DFT results

| Formula | Symmetry | Functional | Remark | Formation energy [eV per atom] | measured |
|---|---|---|---|---|---|
| ZrVC2 | R-3m | r²SCAN | - | -0.7 | - |
| Hf2AlNbN4 | #119 | r²SCAN | - | -1.5 | - |
| RuSi (ruthenium monosilicide) | #194 | r²SCAN | - | -0.4 | RuSi (phase not stated): formation enthalpy -67 kJ/mol (298 K) |
| Ni3PtAl4 | #229 | LDA | - | -0.7 | - |
| WGeSi | #107 | SevenNet-l3i5 (machine-learned potential) | - | -0.1 | - |
| V3NbN4 | #123 | PBEsol | - | -1.1 | - |
| Ru4TiAl3 | #229 | MACE-MPA-0 (machine-learned potential) | - | -0.7 | - |
| BaZnSbF | #129 | PBEsol | - | -1.8 | - |
| InAl2As2Sb | #119 | PBE | - | -0.3 | - |
| MAX-phase Ti2CGe | - | r²SCAN | - | -0.9 | - |
| Hf3NbB8 | #191 | PBE | - | -0.9 | - |
| YPb3S4 | Pm-3m | PBEsol | - | -0.8 | - |
| TaSiC2 | #156 | r²SCAN | - | 0.0 | - |
| TaVW2 | #123 | r²SCAN | - | 0.0 | - |
| Ti2MoAl5 | #123 | PET-OMAD-S (machine-learned potential) | - | -0.3 | - |
| HgZn2S2Te | #156 | PBE | - | -0.4 | - |
| CsCl-type ScIr | - | LAK | - | -1.2 | formation enthalpy -180 kJ/mol (give or take 0.031, by direct synthesis calorimetry) |
| B2 IrAl | Pm-3m | r²SCAN | - | -1.0 | formation enthalpy -185.5 kJ/mol (powder, direct synthesis calorimetry) |
| HfNbCN | #109 | PET-OMat-S (machine-learned potential) | - | -1.1 | - |
| TaMoC2 | #187 | SevenNet-l3i5 (machine-learned potential) | - | -0.1 | - |
| Al4SbP3 | P-43m | PBEsol | - | -0.4 | - |
| ScYN2 | #129 | AM05 | doubtful: it includes the strain energy of another functional's geometry | -2.0 | - |
| AuAg2Sb | #164 | PET-MAD-S 1.6 (machine-learned potential) | - | 0.2 | - |
| InAuPdSn | P3m1 | r²SCAN | - | -0.4 | - |